Simulation summary

wurtzite gallium phosphide, (10-10) slab, 13.3 Å thick film by DFT-PBEsol → electron affinity 3.96 eV [experimental value: GaP (cubic, F-43m): electron affinity 4 eV]
ordered MoAs0.5P0.5 (Pmc21, #26) by DFT-PBE (remark: without LO-TO splitting) → highest zone-center phonon 373 cm-1
CaTlScN2 (R3m), (11-20) surface, 6.8 Å film by DFT-PBEsol → mean distance to the nearest neighbour 2.141 Å, distance between the film's outermost nuclei 5.626 Å, shortest distance between two atoms 1.931 Å
ZrSi2 (zirconium disilicide), film with its surfaces parallel to the (110) planes, thickness ~7 Å, Ta replacing the outermost Zr atoms by DFT-r2SCAN → work function 3.85 eV
ordered Ge0.25Si0.75O2 (P2/m, #10), Ga_Si (site 1 of 2), 1 of 12 replaced by DFT-PBEsol → lattice constant a 4.270 Å, lattice constant b 2.748 Å, lattice constant c 8.566 Å, mean distance from the doped site to its 6 nearest neighbours 1.925 Å, change in volume per atom 1.729 %
ordered Ge0.5Si0.5O2 (I41md, #109), (110) slab, 4.3 Å thick film by MACE-MPA-0 (machine-learned potential) → surface energy 0.85 J/m2
RbCs3F4 (No. 221), potassium atom occupying a rubidium lattice site, substituted fraction x = 1/4 by PET-OMAD-S+D3(BJ) (machine-learned potential) → substitution energy 0.08 eV
ordered Hf0.25Zr0.75S2 (P-3m1, #164) by HSE06@PBE → calculated band gap 1.59 eV
YRh5 (P6/mmm, #191) by DFT-PBEsol → density 10.23 g/cm³, mean distance to the nearest neighbour 2.649 Å, lattice constant a 5.148 Å, lattice constant c 4.267 Å, mean distance from Rh to its 6 nearest neighbours 2.590 Å [experimental value: a = 5.141, c = 4.294 Å]
Tl2O (thallium(I) oxide) (R-3m, #166) by SevenNet-l3i5+D3(BJ) (machine-learned potential) → volume 23.1 Å³/atom [experimental value: volume 22.51 Å³/atom (diffraction)]
orthorhombic tridymite (SiO2) (C2221), (110) surface, 4.4 Å film by HSE06@PBE → electron affinity 2.50 eV [experimental value: SiO2 (amorphous): electron affinity 0.9 eV (300 K, approximate)]
Pb2RuSnO6 (I4/m, #87) by DFT-PBE → lattice constant a 5.686 Å, lattice constant c 8.290 Å, density 9.048 g/cm³, mean distance to the nearest neighbour 2.143 Å, mean distance from Pb to its 8 nearest neighbours 2.721 Å
CuAu-I-type PtMn by DFT-PBE → lattice constant a 2.800 Å, lattice constant c 3.722 Å [experimental value: a = 2.83, c = 3.66 Å (diffraction)]
TiS (titanium monosulfide) (P-6m2, #187) by SevenNet-l3i5 (machine-learned potential) → volume 14.9 Å³/atom [experimental value: TiS (R-3m): volume 14.86 Å³/atom (diffraction)]
Hf3Co2RuB3 (Amm2, #38) by SevenNet-0 (machine-learned potential) → shear modulus (Hill average) 66.09 GPa, Young's modulus (Hill average) 179.5 GPa, highest zone-centre vibration of the computed cell 496.9 cm⁻¹, energy of mixing from HfRuB and HfCoB in the P-62m structure 14.53 meV/atom
CdGeO3 (cadmium metagermanate) (R-3c, #167), (11-20) slab, 10.6 Å thick film by LAK (remark: doubtful: the cells may differ in a second way, such as a distortion that only some of them made, so their differences needn't come from the stated change) → ionization potential 6.46 eV
Sc2Sb2S3Te3 (Cm), sheet, 1 layer by PBE+D3(BJ) → calculated band gap 0.87 eV
InGaSbBi (R3m, #160) by DFT-r2SCAN → volume 33.8 Å³/atom
rock salt strontium sulfide (Fm-3m, #225), (001) slab, 14.9 Å thick film by PBE+D3(BJ) → electron affinity 1.69 eV
SnSiGe2 (Cm) by PET-OMAD-S (machine-learned potential) → volume 24.6 Å³/atom
MnCoSn2 (Fm-3m, #225), Pb_Sn, x_Pb = 6.25% by DFT-PBEsol (remark: not the ground state) → density of states within about 0.4 eV of the Fermi level 1.137 states/eV per atom, spin polarisation near the Fermi level -42.86 %, net spin moment of the cell 22.81 μB, largest spin moment on one atom 2.677 μB
ordered ZrSnS2.5Se1.5, freestanding sheet by DFT-HSE06 (remark: doubtful) → electron affinity 6.04 eV
face-centered cubic palladium by DFT (LDA) → volume 14.1 Å³/atom [experimental value: volume 14.75 Å³/atom (diffraction)]
cubic zirconium nitride, (001) slab, 9.1 Å thick film by DFT-PBEsol → calculated band gap 0.00 eV [experimental value: bulk ZrN (NaCl type, Fm-3m): band gap 0 eV (a metal, no gap)]
SrMg (Pm-3m) by DFT-PBE → volume 36.6 Å³/atom
GeBi2Te4 (R3m, #160), freestanding sheet, 1-layer by DFT-PBE (remark: doubtful) → electron affinity 4.22 eV
Ag6SbAsO8 (P23) by SevenNet-0 (machine-learned potential) → shear modulus (Hill average) 10.20 GPa, Young's modulus (Hill average) 29.20 GPa, highest zone-centre vibration of the computed cell 683.6 cm⁻¹, energy of mixing from Ag3AsO4 and Ag3SbO4 in the P-43n structure 1.181 meV/atom, Poisson's ratio (Hill average) 0.431, longitudinal speed of sound in a polycrystal 3.602 km/s
CoNiSi4 (R-3m), neutral Co vacancy, 24-atom cell, from the pure elements by DFT-r2SCAN (remark: doubtful: it includes the strain energy of another functional's geometry) → formation energy 3.20 eV
MgSn2GeO4, freestanding sheet by SCAN (remark: doubtful) → electron affinity 2.76 eV
ordered Mg0.5Cd0.5Te (P-4m2, #115), Sb_Te, 1 of 16 replaced by DFT-PBEsol → substitution energy 2.00 eV
CsKPO3F (Pnma, #62) by SevenNet-0 (machine-learned potential) → transverse speed of sound in a polycrystal 1.655 km/s, elastic Debye temperature 205.1 K
ordered PtGe0.5Si0.5 (Pmc21, #26) by PET-MAD-S 1.6 (machine-learned potential) → volume 15.8 Å³/atom